| crystal | space group | case | functional | remark | result | measured |
|---|---|---|---|---|---|---|
| tetragonal Sr$_{2}$HfSnO$_{6}$ | #123 | - | LAK | doubtful: it includes the strain energy of another functional's geometry | ΔE$_{f}$ -3.16 eV/atom | - |
| ZrWO5 | Pmn21 | - | vdW-DF-cx | doubtful: it includes the strain energy of another functional's geometry | ΔE$_{f}$ -2.81 eV/atom | - |
| monoclinic ZrTiO$_{4}$ | #5 | - | PBEsol | - | Ti-site bond length averaged over the 4 nearest neighbours 1.812 Å | - |
| YSc2N3 | P-3m1 | - | PBEsol0 | doubtful: the step to a band edge, which was taken from another method's bands, may not hold here | calculated VBM–CBM gap 1.51 eV | - |
| rhombohedral Mn$_{3}$SnN | #166 | at 8 gigapascals | PBE | - | average DOS within approximately ±0.4 eV of the Fermi level 0.839 states/eV per atom; maximum atom-resolved spin moment 1.633 Bohr magnetons | Mn3SnN (T1 tetragonal (c/a > 1)) at ambient pressure: ordered moment 3.5 μB (for Mn, Mn(III) site, approximate, preliminary data, neutron diffraction) |
| monoclinic MgZnO$_{2}$ | #8 | - | LDA | - | volume per atom 11.6 Å³/atom | - |
| tetragonal GePbCSn | #115 | (001)-plane biaxial strain: -2.4%, cell clamped out of plane | PET-OMAD-S (machine-learned potential) | - | strain energy 12.80 meV per atom; mean in-plane stress (negative in compression) -4.002 GPa | - |
| orthorhombic InGaO$_{3}$ | #62 | - | PBEsol | - | volume per atom 10.6 Å³/atom | InGaO3 (P63/mmc): volume 11.42 Å³/atom (diffraction) |